DFT results

1. S3 Sn2 Te1 [R3̄m], uniaxial strain ε = +2% along [112̄0]: PET-OMAD-S (machine-learned potential) volume 25.4 Å^3/atom
2. Ge4 S2 Se1 Te1 [I4̄m2], 4 GPa: r2SCAN volume 20.9 Å^3/atom
3. Cu1 O4 S1 [F4̄3m]: PBE+D3(BJ) volume 20.2 Å^3/atom [experiment: Cu1 O4 S1 (Pnma): volume = 11.30 Å³/atom (diffraction)]
4. cubic Ag₂O [Pn3̄m]: PBEsol volume 17.4 Å^3/atom [experiment: volume = 17.50 Å³/atom (diffraction)]
5. Hf1 Nb2 Si4 Zr1 [Pmmm], 10 GPa: PET-MAD-S 1.6 (machine-learned potential) volume 15.6 Å^3/atom
6. Mo1 S3 Se1 W1 [Cm]: MACE-MPA-0+D3(BJ) (machine-learned potential) volume 18.5 Å^3/atom
7. cubic Pt₃Al, (001) biaxial strain, ε = +1.6%: r2SCAN volume 14.9 Å^3/atom
8. Cd1 S1 [Cmc2₁]: PBE volume 26.2 Å^3/atom [experiment: Cd1 S1 (F-43m): volume = 24.81 Å³/atom (diffraction)]
9. Ag1 Cr1 Cu1 O3 [Pnna]: PBE+U volume 11.6 Å^3/atom
10. O6 Ru1 Sn1 Sr2 [C2/m]: SevenNet-l3i5 (machine-learned potential) volume 13.3 Å^3/atom
11. C3 Ni1 Sb4 [I4̄2m], 4 GPa: PBE volume 17.9 Å^3/atom
12. Ge1 O4 Si1 [Pmn2₁]: PBEsol volume 8.6 Å^3/atom
13. Ba3In2O6 [I4/mmm]: MACE-MPA-0 (machine-learned potential) volume 18.1 Å^3/atom [experiment: volume = 17.29 Å³/atom (diffraction)]
14. Ag1 Al2 Ni1 [R3m], (0001) biaxial strain, ε = -3%: PBEsol volume 13.9 Å^3/atom
15. cubic SrSnO3 [Pm-3m]: PBEsol volume 13.4 Å^3/atom [experiment: SrSnO3 (Pnma): volume = 13.07 Å³/atom (diffraction)]
16. Al3 As2 Sb1 [P3m1]: PBEsol (remark: doubtful) volume 25.0 Å^3/atom
17. Li4 Nb3 Ti1 [Im3̄m], (111) biaxial strain, ε = -1%: MACE-MPA-0 (machine-learned potential) volume 14.6 Å^3/atom
18. Cl1 O3 Rb1 [R3m]: LDA volume 15.4 Å^3/atom [experiment: volume = 17.51 Å³/atom (diffraction)]
19. rock-salt PbTe, (001) biaxial strain, ε = -2%: GFN1-xTB (tight binding) volume 28.9 Å^3/atom [experiment: unstrained PbTe (Fm-3m): volume = 33.36 Å³/atom (120 K, diffraction)]
20. Zn2Hg2Se3Te [Pm]: r2SCAN volume 27.4 Å^3/atom
21. PbSn3S4 [R-3m], at 1.5 GPa: r2SCAN volume 24.3 Å^3/atom
22. Ru [Fm3̄m]: PBEsol volume 13.6 Å^3/atom [experiment: Ru (P63/mmc): volume = 13.57 Å³/atom (diffraction)]
23. Co2 Fe1 Ni2 Pt3 [P4mm]: RPBE volume 13.3 Å^3/atom
24. Ni7 Pt1 Si8 [Cm], uniaxial strain ε = +1.5% along [010]: MACE-MPA-0 (machine-learned potential) volume 12.6 Å^3/atom